Computed values

* Ir2Cu2Ni (R-3m), on the lattice of Ir2Cu2Pd: DFT-PBEsol (remark: without LO-TO splitting) highest zone-center phonon frequency 236 cm-1
* Pd3InSnBi (R3): DFT-PBEsol formation energy -0.3 eV/atom
* Ni2HfSi2 (Fmmm, #69): WC volume 13 Å³/atom
* BiBa (P-62m, #189): AK13 mean electron effective mass 0.20 m_e
* NbTiHfN3 (I4mm, #107), at 3 GPa: OFR2 volume 11 Å³/atom
* AlPtCoMn (F-43m, #216): MACE-MPA-0 (machine-learned potential) longitudinal speed of sound in a polycrystal 4.929 km/s, transverse speed of sound in a polycrystal 2.142 km/s, elastic Debye temperature 303.0 K
* CrB4 (Immm): MACE-MPA-0 (machine-learned potential) volume 8 Å³/atom; vs observed: volume 7.45 Å³/atom (diffraction)
* RuNiZnCa2 (Cm, #8): r2SCAN+rVV10 net magnetic moment 0.2 μB/atom
* Sn2AuAg2 (P3m1, #156), on the lattice of Pd2AuSn2: DFT-r2SCAN density of states within about 0.2 eV of the Fermi level 0.310 states/eV per atom, Drude plasma energy (mean over directions) 6.586 eV, Drude plasma energy (in the basal plane) 7.152 eV, Drude plasma energy (along c) 5.272 eV, resistivity times mean free path, ρλ (mean over directions) 12.57 10⁻¹⁶ Ω m², resistivity times mean free path, ρλ (in the basal plane) 10.97 10⁻¹⁶ Ω m²
* WRe2S2Se4 (Cm): r2SCAN+D3(BJ) (remark: doubtful: the gap is so narrow that the bands may be inverted) hole mass (harmonic mean over directions) 1.453 m_e
* Sn2ZrS6 (R-3, #148): SCAN+rVV10 formation energy -0.9 eV/atom
* VF5 (vanadium pentafluoride) (P4/n, #85): evGW@r2SCAN calculated smallest direct gap 9.827 eV
* Al9RuMo2 (P312, #149): DFT-PBEsol volume 15 Å³/atom
* Ga6Ir2CeLa (Amm2, #38): DFT (LDA) volume 19 Å³/atom
* FeGa2Te4 (P-42m): DFT (LDA) (remark: not the ground state) density of states within about 0.2 eV of the Fermi level 0.560 states/eV per atom, spin polarisation near the Fermi level -74.45 %, largest spin moment on one atom 2.979 μB
* CaH4O2Br2 (C2/m, #12): DFT-r2SCAN formation energy -1.5 eV/atom
* CdAg2O4 (I4_1/a, #88): PBE0 calculated band gap 2.8 eV
* ordered Rb1.5K0.5S (P-4m2, #115): DFT-r2SCAN formation energy -1.2 eV/atom
* Pt4Mo (I4/m, #87), +0.5% biaxial strain in the (001) plane: PET-OMat-S (machine-learned potential) lowest optical phonon at the zone centre (negative if imaginary) 106.2 cm⁻¹
* CuNCO (Cmcm, #63): r2SCAN+D3(BJ) formation energy 0.3 eV/atom
* ScYO4 (Cm, #8), at 9 GPa: PET-OMAD-S (machine-learned potential) volume 11 Å³/atom
* AuNa3O (Pm-3m, #221): DFT-PBEsol elastic constant C44 19.36 GPa, Poisson's ratio (Hill average) 0.240, longitudinal speed of sound in a polycrystal 3.588 km/s, transverse speed of sound in a polycrystal 2.098 km/s, elastic Debye temperature 260.4 K
* ZnCoZrSc (P4mm, #99): DFT-r2SCAN volume 17 Å³/atom
* NbTaHf2C4 (I4/mmm, #139): DFT (LDA) density of states within about 0.2 eV of the Fermi level 0.296 states/eV per atom